r2SCAN0 predicts that intermetallic Sc5Sn3 [P63/mcm] has a formation energy per atom of -0.78 eV/atom.

When PbHfO3 (Pbam) is measured, the band gap is 3.4 eV (perovskite, optical measurement). HSE06, corrected for spin-orbit coupling gives orthorhombic PbHfO3 [Pbam] a computed lowest direct bandgap of 3.61 eV.